Simulation summary

With PBE, we obtain for a vanadium atom occupying a W lattice site in WMoB4 (P-6m2) (16.7% V substitution) a lattice parameter a of 3.010 Å, a c-axis length of 13.96 Å, a mean dopant-site bond length (CN = 10) of 2.310 Å and a per-atom volume change ΔV/V_0 of -0.809 %.
Calculations on a Se atom occupying a Cl lattice site in Na3OCl (Pm-3m) (site fraction 1/8) with r²SCAN yield a lattice parameter a of 4.471 Å, a mean dopant-site bond length (CN = 12) of 3.093 Å and a per-atom volume change ΔV/V_0 of 0.903 %.
With PBEsol, we obtain for SiGe (C2/m) a lattice parameter a of 6.782 Å, a b-axis length of 3.923 Å, a c-axis length of 12.98 Å, a density of 3.935 g/cm^3, a ⟨d_NN⟩ of 2.384 Å and an average distance between Ge and its 4 nearest neighbours of 2.406 Å.
With r2SCAN+D3(BJ), we obtain for an I atom occupying a Se lattice site (next to 1 Pt and 2 Sn) in SnPtS2Se2 (Pm) (site fraction 1/8) a lattice parameter a of 5.774 Å, a b-axis length of 3.709 Å, a c-axis length of 6.378 Å, a mean dopant-site bond length (CN = 3) of 3.000 Å and a per-atom volume change ΔV/V_0 of 2.477 %.
With PBE, we obtain for a Sr atom occupying a Ba lattice site in Ba2TiNbO6 (P4/mmm) (site fraction 1/6) a lattice parameter a of 4.068 Å, a c-axis length of 8.137 Å, a mean dopant-site bond length (CN = 12) of 2.854 Å and a per-atom volume change ΔV/V_0 of -0.898 %.
With PBEsol, we obtain for WRuO4 (Cmmm) a lattice parameter a of 6.763 Å, a b-axis length of 6.841 Å, a c-axis length of 2.775 Å, a density of 9.026 g/cm^3, a ⟨d_NN⟩ of 1.957 Å and a minimum nearest-neighbour distance of 1.922 Å.
With LDA, we obtain for a Si atom occupying a Ga lattice site in ScGaAl2O6 (R3) (site fraction 1/4) a lattice parameter a of 4.928 Å, a c-axis length of 13.24 Å, a mean dopant-site bond length (CN = 6) of 1.842 Å and a per-atom volume change ΔV/V_0 of -0.691 %.
With PBE, we obtain for an Y atom occupying a La lattice site in rock-salt LaTe (site fraction 1/16) a lattice parameter a of 6.469 Å, a mean dopant-site bond length (CN = 6) of 3.153 Å and a per-atom volume change ΔV/V_0 of -0.869 %.
With PBE, we obtain for a Ru atom occupying a Co lattice site (site 3 of 4) in Co8GeSi7 (R3) (6.25% Ru substitution) a lattice parameter a of 6.322 Å, a c-axis length of 15.57 Å, a mean dopant-site bond length (CN = 13) of 2.605 Å and a per-atom volume change ΔV/V_0 of 1.531 %.
Calculations on P substituting for O (next to 3 Cd and 1 Zn) in CdZn2O3 (P63mc) (1 in 18) with r²SCAN yield a lattice parameter a of 3.337 Å, a c-axis length of 16.93 Å, a mean dopant-site bond length (CN = 4) of 2.408 Å and a per-atom volume change ΔV/V_0 of 2.417 %.
Calculations on a C atom occupying a N lattice site in Ga4NPAs2 (I-4) (site fraction 1/4) with PBEsol yield a lattice parameter a of 5.315 Å, a c-axis length of 10.57 Å, a mean dopant-site bond length (CN = 4) of 1.986 Å and a per-atom volume change ΔV/V_0 of 0.350 %.
Calculations on Ge3Si3N8 (Cc) with PBE yield a lattice parameter a of 8.085 Å, a b-axis length of 13.94 Å and a c-axis length of 5.818 Å.
Calculations on Mn substituting for Ti in D019 Ti3Ga (P63/mmc) (1 in 18) with r²SCAN yield a lattice parameter a of 5.676 Å, a c-axis length of 4.608 Å, a mean dopant-site bond length (CN = 12) of 2.825 Å and a per-atom volume change ΔV/V_0 of -0.483 %.
With PBE+D3(BJ), we obtain for a Zr atom occupying a Hf lattice site in 1T-HfS2 (site fraction 1/9) a lattice parameter a of 3.610 Å, a c-axis length of 5.755 Å, a mean dopant-site bond length (CN = 6) of 2.555 Å and a per-atom volume change ΔV/V_0 of 0.000 %.
Calculations on a S atom occupying a Br lattice site in InBr (Cmcm) (12.5% S substitution) with rev-vdW-DF2 yield a lattice parameter a of 4.655 Å, a b-axis length of 12.22 Å, a c-axis length of 4.226 Å, a mean dopant-site bond length (CN = 5) of 2.874 Å and a per-atom volume change ΔV/V_0 of -6.695 %.
With PBE+D3(BJ), we obtain for Y2C2IBr (Cm) a lattice parameter a of 7.066 Å, a b-axis length of 3.803 Å, a c-axis length of 10.13 Å, a density of 5.000 g/cm^3, a ⟨d_NN⟩ of 2.209 Å and a cell angle beta (conventional cell) of 94.36 degrees.
Calculations on N substituting for C in TaNbC (C2/m) (under +1.5% of biaxial strain in the (11-20) plane, 1 in 8) with PBE yield a lattice parameter a of 5.505 Å, a b-axis length of 3.097 Å, a c-axis length of 10.09 Å, a mean dopant-site bond length (CN = 6) of 2.208 Å and a per-atom volume change ΔV/V_0 of -0.211 %.
With PBEsol, we obtain for K4Cl3Br (R-3m) a lattice parameter a of 4.466 Å and a c-axis length of 43.83 Å.
With PBE+D3(BJ), we obtain for an As atom occupying a S lattice site (next to 3 Nb) in NbMoS4 (P-6m2) (site fraction 1/16) a lattice parameter a of 3.215 Å, a c-axis length of 12.05 Å, a mean dopant-site bond length (CN = 3) of 2.642 Å and a per-atom volume change ΔV/V_0 of 0.198 %.
Calculations on SrBiO2I (Cmcm) with r²SCAN yield a lattice parameter a of 5.906 Å, a b-axis length of 13.70 Å, a c-axis length of 5.765 Å, a density of 6.487 g/cm^3, a ⟨d_NN⟩ of 2.541 Å and a minimum nearest-neighbour distance of 2.219 Å. As measured, it has a = 5.872, b = 13.534, c = 5.736 Å (diffraction, on the paper's own axes).
Calculations on a N atom occupying an O lattice site (2-fold site) in VO2 (Pnma) (site fraction 1/16) with PBEsol yield a lattice parameter a of 5.820 Å, a b-axis length of 3.775 Å, a c-axis length of 8.462 Å, a mean dopant-site bond length (CN = 2) of 1.725 Å and a per-atom volume change ΔV/V_0 of -0.342 %.
With PBEsol, we obtain for TaSiAs (P4/nmm) ((001) biaxial strain, ε_∥ = +1%) a lattice parameter a of 3.516 Å and a c-axis length of 7.804 Å. Experiment gives unstrained TaSiAs (P4/nmm) a = 3.499, c = 7.857 Å (diffraction).
With PBEsol, we obtain for As substituting for S (site 1 of 3) in HgS (P63mc) (1 in 18) a lattice parameter a of 4.169 Å, a c-axis length of 20.41 Å, a mean dopant-site bond length (CN = 4) of 2.546 Å and a per-atom volume change ΔV/V_0 of 0.515 %.
With PBEsol, we obtain for In2Al2N3P (Cm) a lattice parameter a of 12.70 Å, a b-axis length of 3.501 Å and a c-axis length of 6.018 Å.